With PET-OMat-S+D3(BJ) (machine-learned potential), we obtain for InTe in P6₃/mmc, No. 194 a c44 of 9.38 GPa.
With DFT (PBE), we obtain for Sc₃Mn₂Sn₇ in Cmmm, No. 65 a magnetic moment per atom of 0.34 μB/atom.
With r2SCAN meta-GGA, we obtain for Tl₂InSbS₄ in P4̄2c, No. 112 (remark: doubtful) an electron effective mass m* of 0.45 m0.
With rev-vdW-DF2, we obtain for WReS₄ in P6̄m2, No. 187 a DOS near EF (about ±0.2 eV) of 0.575 states/eV per atom, a spin polarization near the Fermi level of 12.07 % and a maximum atom-resolved spin moment of 0.314 μB.
With revPBE, we obtain for HgBiO2 in P4mm (at 4 GPa) a calculated band gap of 0.00 eV.
Experiment gives MnPt3 (Pm-3m) a net moment of 1.01 μB/atom (give or take 0.08, on a bulk sample). Calculations on L12 MnPt₃ in Pm3̄m, No. 221 with DFT (PBEsol) yield a magnetic moment per atom of 1.06 μB/atom.
With GW (G₀W₀@PBE), we obtain for cubic CsO₄Cl (+3.6% biaxial strain in the (111) plane) a calculated band gap of 8.43 eV.
Calculations on Ba2ZrRuO6 in P4/mmm with DFT (PBE) yield an atomic volume of 14.2 Å³ per atom.
With SCAN, we obtain for NbWMo in P3m1 (remark: doubtful: the average over energy may be far from the value at the Fermi level itself, and can even change the other way) a DOS near EF (about ±0.2 eV) of 0.465 states/eV per atom.
In experiments on SrSnO3 (Pnma), the volume is 13.13 Å³/atom (diffraction). With DFT (PBE), we obtain for cubic SrSnO₃ an atomic volume of 13.9 Å³ per atom.
Calculations on AgInV₂O₆ in P4/mmm, No. 123 with PET-OMat-S (machine-learned potential) yield an atomic volume of 11.5 Å³ per atom.
With PET-OMAD-S (machine-learned potential), we obtain for InGaN₂ in P3m1, No. 156 an atomic volume of 13.4 Å³ per atom.
Calculations on Li₄ClI₃ in P3m1, No. 156 with MACE-MPA-0+D3(BJ) (machine-learned potential) yield a formation energy from the elements of -1.55 eV/atom.
Calculations on a sheet of W3MoS8 with PW91 yield a conduction band minimum below the vacuum level of 4.12 eV.
Calculations on ZrSi₅C₆ in P31m, No. 157 with GFN1-xTB (tight binding) yield a lowest Γ-point phonon frequency excluding acoustic modes (imaginary reported as negative) of 148.7 cm⁻¹.
Calculations on CrGa₄ in C2/m, No. 12 (+2% biaxial strain in the (001) plane, other dimensions held) with DFT (PBE) yield a magnetic moment per atom of 0.00 μB/atom.